When Ba2 O4 V1 (space group I4/mmm) is calculated with optB88-vdW, the net magnetization is 0.12 Bohr magnetons per atom. Measurements on unstrained MnCo2Ge (Fm-3m) find a saturation moment per atom of 1.232 μB. We ran DFT-LDA on MnCo2Ge (space group Fm-3m) (+1% biaxial strain in the (111) plane) and found that its net magnetization is 1.25 Bohr magnetons per atom. When Cr1 Pt2 (space group I4/mmm) is calculated with DFT-LDA, the net magnetization is 0.00 Bohr magnetons per atom. When Hf4 Mn1 (space group Ibam) (+1% biaxial strain parallel to (001)) is calculated with DFT (PBEsol), the net magnetization is 0.15 Bohr magnetons per atom. When Mn3WO6 (space group R-3) (-1.5% uniaxial strain along [11-20]) is calculated with LDA+U+SOC (remark: not the ground state), the net magnetization is 1.50 Bohr magnetons per atom. When Al1 Co1 Mn1 (space group I4mm) (keeping the MnCoGa lattice) is calculated with WC, the net magnetization is 1.27 Bohr magnetons per atom. We ran r2SCAN meta-GGA on Ba1 Ga1 Mn1 Pd1 (space group R3m) and found that its net magnetization is 1.00 Bohr magnetons per atom. When Cs1 Te5 U1 Zr1 (space group Pmma) (shear strain of +1.5% between the [001] and [010] directions) is calculated with HISS (remark: doubtful), the net magnetization is 0.30 Bohr magnetons per atom.